pyrite-type PdS2 in Pa-3 / DFT-r2SCAN (remark: doubtful: it includes the strain energy of another functional's geometry) / formation energy -0.29 eV/atom [experiment: PdS2 (Pbca): formation enthalpy -81.2 kJ/mol (298 K)]
Al2CS in R3m / DFT-PBEsol / ε_∞ (isotropic average) 7.170
CSi3 in P3m1 / DFT (LDA) / mean density of states in a window of roughly ±0.4 eV centred on E_F 0.199 states/eV per atom
wurtzite AlP in P63mc, Pb substituting for Al, 1 in 18 / DFT-PBEsol / substitution energy 2.36 eV
BiSbS3, sheet / PBE+D3(BJ) / CBM depth below vacuum 5.16 eV
MnFe2Co in Cmmm / DFT-PBEsol / calculated energy gap 0.00 eV
hexagonal pentatantalum trisilicide in P63/mcm, point defect Mo_Ta (8-fold site), site fraction 1/20 / DFT-PBEsol / lattice parameter a 7.459 Å / lattice parameter c 5.202 Å / average distance from the impurity site to the 8 nearest atoms 2.596 Å / relative change in mean atomic volume -0.587 %
boron nitride (BN) in P-6m2, atomically thin sheet, number of layers: 2 / DFT (LDA) (remark: doubtful) / CBM depth below vacuum 1.81 eV [experiment: BN (cubic, F-43m): electron affinity -0.3 eV]
(010)-oriented TiPdSi2 surface in P21/m, 7.0 Å thin film / BLYP (remark: doubtful: it includes the strain energy of another functional's geometry) / specific surface energy 0.85 J/m2
InAlBAs3 in P3m1, point defect Hg_In, site fraction 1/4 / rev-vdW-DF2 (remark: doubtful: it includes the strain energy of another functional's geometry) / substitution energy 0.69 eV
(010)-oriented Cd3S2Se surface in Imm2, 12.6 Å thin film / DFT-r2SCAN / valence band maximum below the vacuum level 6.03 eV
In2Al5AsSb4P2 in Cm / PET-MAD-S 1.6 (machine-learned potential) / Hill shear modulus 30.49 GPa / polycrystalline Young's modulus (Hill) 77.62 GPa / maximum zone-centre phonon frequency ω_max of the modelled cell 397.8 cm-1 / alloy formation enthalpy from the P1 parent compounds In2Al5AsSb6 and In2Al5AsP6 42.83 meV per atom / Poisson's ratio (Hill) 0.273 / Vickers hardness (empirical model) 4.605 GPa
AuIn2Sb2 in P-1 / DFT-PBEsol / mean density of states in a window of roughly ±0.4 eV centred on E_F 0.392 states/eV per atom
Y4P2Se3 in P-6m2 / PET-MAD-S 1.6 (machine-learned potential) / formation energy -1.63 eV/atom
NaAlSi in Cmme, point defect Na_i[0], 24-atom simulation cell, -1% equibiaxial strain parallel to (110) / revTPSS / mean density of states in a window of roughly ±0.4 eV centred on E_F 0.161 states/eV per atom
(11-20)-oriented InGa2Sb2As surface in P3m1, 4.3 Å thin film / DFT-PBEsol / CBM depth below vacuum 3.82 eV
Al2AsPO8 in I-4 / MACE-MPA-0 (machine-learned potential) / Hill shear modulus 21.40 GPa / polycrystalline Young's modulus (Hill) 49.12 GPa / C11 44.97 GPa / C12 3.22 GPa / C13 15.81 GPa / C33 54.97 GPa
Pd3Pt2NiSiGe2 in Pm / DFT-PBEsol / mean density of states in a window of roughly ±0.4 eV centred on E_F 0.251 states/eV per atom / alloy formation enthalpy from the Pm parent compounds Pd3Pt2NiGe3 and Pd3Pt2NiSi3 2.452 meV per atom
(10-11)-oriented Au4Ag surface in R-3m, 7.4 Å thin film / DFT-PBEsol (remark: doubtful) / mean density of states in a window of roughly ±0.2 eV centred on E_F 0.323 states/eV per atom
CoNiGeSi in P21, (100) surface, 13.7 Å film / DFT (LDA) (remark: doubtful: it includes the strain energy of another functional's geometry) / specific surface energy 1.34 J/m2
ordered Ga0.25Al0.75N in Pm / HSEsol / calculated max. energy gap near E_F 4.820 eV / calculated gap between the highest occupied and lowest unoccupied levels 4.820 eV [experiment: Ga0.25Al0.75N (alloy, wurtzite, P63mc): band gap 5.25 eV (film, 300 K, deep-UV photoluminescence)]
Rb2SbCl6 in Fm-3m / DFT-PBE / mean density of states in a window of roughly ±0.2 eV centred on E_F 0.360 states/eV per atom
BiSbSeTe2, point defect P_Te (site 2 of 4) in a sheet, site fraction 1/8 / DFT-PBE / maximum spin magnetic moment on a single atom 0.085 μB
ordered W0.5Mo0.5C in Pmm2, point defect Nb_Mo, Nb doping level: 12.5% / DFT-r2SCAN / mean density of states in a window of roughly ±0.4 eV centred on E_F 0.211 states/eV per atom